DFT results

r2SCAN+rVV10 run on BF7Pb2(0001) (space group R-3m) (remark: perhaps lowered by a distortion) finished: γ_surf = 0.1 J/m2
r2SCAN+rVV10 run on Na7AgTe4 (sodium silver telluride) (space group P-43m) finished: magnetic moment per atom = 0.0 Bohr magnetons per atom
r2SCAN meta-GGA run on CdZnGa4Se4S4 (space group P-42m) finished: hydrogenic donor binding energy = 33.1 meV, effective donor Bohr radius a_D = 23.3 angstrom, ε_static (point-charge screening) = 9.4
r2SCAN meta-GGA run on La3Ge5 (lanthanum germanide) (space group R32) finished: mass per unit volume = 6.51 g/cc, signed distance to the hull of all other phases (positive above) = -16 meV per atom, energy of cohesion = 4.75 eV per atom, electronic density of states at the Fermi level N(E_F) = 0.38 per eV per atom
r2SCAN meta-GGA run on FeGa intermetallic (space group C2/m) finished: mass per unit volume = 8.03 g/cc, energy of cohesion = 3.80 eV per atom, electronic density of states at the Fermi level N(E_F) = 0.344 per eV per atom
HSE06 hybrid DFT run on PbIn2O5 (lead indium oxide) (space group Cmcm) finished: computed smallest direct gap = 1.73 eV, computed E_g^SOC = 1.56 eV
r2SCAN meta-GGA run on Pd3B2 (palladium boride) (space group Pbcn), (1 0 0) surface finished: γ_surf = 1.2 J/m2
r2SCAN+rVV10 run on B6IrO12(0001) (space group R-3) finished: E_vac − E_VBM (semilocal DFT) = 7.39 eV, electron affinity (semilocal DFT) = 6.39 eV
r2SCAN meta-GGA run on NaCaPd6 intermetallic (space group P4/mmm), carbon interstitial finished: single-atom carbon binding energy in the host = 0.26 eV, excess volume of the cell with one added C atom over the pristine cell = 7.5 Å3
r2SCAN meta-GGA run on Pa3Ge (space group I-42m) finished: computed VBM–CBM gap = 0.0 eV
HSE06 hybrid DFT run on Zn38PdO40 (zinc palladium oxide) (space group P3m1) finished: computed VBM–CBM gap = 2.5 eV
r2SCAN meta-GGA run on ScHfZrAl intermetallic (space group Pmmm), (1 0 0) surface finished: γ_surf = 1.7 J/m2
r2SCAN+rVV10 run on La5IrAs4 (lanthanum iridium arsenide) (space group I4/m) finished: formation energy = -1.5 eV per atom
r2SCAN+rVV10 run on GeSc4Si2Te (space group Cmcm) finished: volume = 20 A^3/atom
derived from HSE06, and from the study of doping limits (r2SCAN, against HSE06's band edges) run on chalcopyrite MgP2Si finished: Fermi energy range ΔE_F between the two doping limits = 2.14 eV
r2SCAN meta-GGA run on full-Heusler GaRu2V finished: magnetic moment per atom = 0.0 Bohr magnetons per atom
rev-vdW-DF2 run on 2H-NbTe2 finished: volume = 26 A^3/atom; vs measured: NbTe2 (C2/m): volume 26.20 Å³/atom (diffraction)
r2SCAN meta-GGA run on Li6InN3 (lithium indium nitride) (space group P63/m) finished: volume = 11 A^3/atom
r2SCAN meta-GGA run on MgIrZn (space group Imma) finished: mass per unit volume = 9.96 g/cc, signed distance to the hull of all other phases (positive above) = -7 meV per atom, energy of cohesion = 3.82 eV per atom, electronic density of states at the Fermi level N(E_F) = 0.44 per eV per atom
r2SCAN meta-GGA run on CeCo2Si2 (cerium cobalt silicide) (space group I4/mmm) finished: computed VBM–CBM gap = 0.0 eV; vs measured: band gap 0 eV (a metal, no gap)
r2SCAN meta-GGA run on Hf26Nb2Mo4C19N13 (space group Pmmm), neutral N vacancy, N-rich finished: formation energy E_f = 1.2 eV
r2SCAN+rVV10 run on CsSnTe2 (cesium tin telluride) (space group C2/m) finished: shear elastic modulus = 5 GPa, Young's modulus = 13 GPa
r2SCAN meta-GGA run on Ba6OSi2 (space group P21/c) finished: maximum on-site magnetic moment = 0.03 Bohr magnetons, μ_0M_s = 0.00 T
r2SCAN meta-GGA run on V2Re intermetallic (space group I4/mmm), (1 0 1) surface finished: work function Φ = 3.9 eV
r2SCAN meta-GGA run on Mo4N16Na3Si4Ti3(0 0 1) (space group Pm) finished: γ_surf = 0.1 J/m2
HSE06 hybrid DFT run on MgCd2Te3 (magnesium cadmium telluride) (space group Cmc21), carriers: holes finished: m_h* in the lightest direction (HSE06) = 0.64 m_0, m_h* in the heaviest direction (HSE06) = 1.01 m_0, assured hole density-of-states effective mass (HSE06) = 0.69 m_0, valence-band N_v*K* at the HSE06 level = 0.9, assured hole Fermi surface complexity factor (HSE06) = 0.9, minimum vertical separation between the two highest valence bands near the VBM (HSE06) = 0.04 eV
r2SCAN meta-GGA run on NdO8SiTaTh (space group C2) finished: static dielectric constant ε_0 = 19
HSE06+D3 run on Sc2GaAlO6 (scandium gallium aluminum oxide) (space group R3m) finished: formation energy = -3.2 eV per atom
r2SCAN meta-GGA run on Ni6OsZn intermetallic (space group Fm-3m) finished: bulk modulus B = 215 GPa
r2SCAN meta-GGA run on ScTiO3 (scandium titanium oxide) (space group Pnma) finished: formation energy = -3.5 eV per atom
r2SCAN meta-GGA run on BaCd4Al12TeSe8S12 (space group Fmm2) finished: shear elastic modulus = 19 GPa, Young's modulus = 47 GPa
r2SCAN meta-GGA run on Zr2NF2 (space group P-3m1) finished: volume = 13 A^3/atom